DFT results

wurtzite MgTe (P6<sub>3</sub>mc), -1% equibiaxial strain in (0001)
functional: r2SCAN
cell volume per atom: 33.4 Å^3/atom
experimental value: unstrained MgTe (P63mc): volume 32.42 Å³/atom (diffraction)

LiCO<sub>2</sub> (P2<sub>1</sub>/c)
functional: SevenNet-0 (machine-learned potential)
cell volume per atom: 10.0 Å^3/atom

Ca<sub>2</sub>BiTaO<sub>6</sub> (I4/m)
functional: MACE-MPA-0 (machine-learned potential)
cell volume per atom: 14.6 Å^3/atom

TiNiAl<sub>4</sub> (Amm2)
functional: PBE
cell volume per atom: 14.7 Å^3/atom

SnGeTe<sub>2</sub> (Pmn2<sub>1</sub>), under 1 GPa
functional: rev-vdW-DF2
cell volume per atom: 28.9 Å^3/atom

IrCoNi<sub>2</sub>Si<sub>4</sub> (Pm)
functional: PET-OMat-S (machine-learned potential)
cell volume per atom: 12.7 Å^3/atom

Ge<sub>3</sub>Si (P-4m2), under uniaxial strain of +1% in the [001] direction
functional: PBE
cell volume per atom: 22.9 Å^3/atom

In<sub>2</sub>Ga<sub>2</sub>Al<sub>3</sub>Sb<sub>7</sub> (I-4m2)
functional: r2SCAN
cell volume per atom: 30.9 Å^3/atom

CdZn<sub>3</sub>S<sub>2</sub>Te<sub>2</sub> (P-4m2), -1.6% equibiaxial strain in (001)
functional: Stillinger-Weber (force field)
cell volume per atom: 24.8 Å^3/atom

MgBi (P-6m2)
functional: LDA
cell volume per atom: 26.5 Å^3/atom

GeSi<sub>3</sub> (P2/m), under uniaxial strain of -1% in the [100] direction
functional: PBE
cell volume per atom: 21.1 Å^3/atom

GaN (P6<sub>3</sub>/mmc)
functional: rVV10
cell volume per atom: 16.0 Å^3/atom
experimental value: GaN (P63mc): volume 11.52 Å³/atom (diffraction)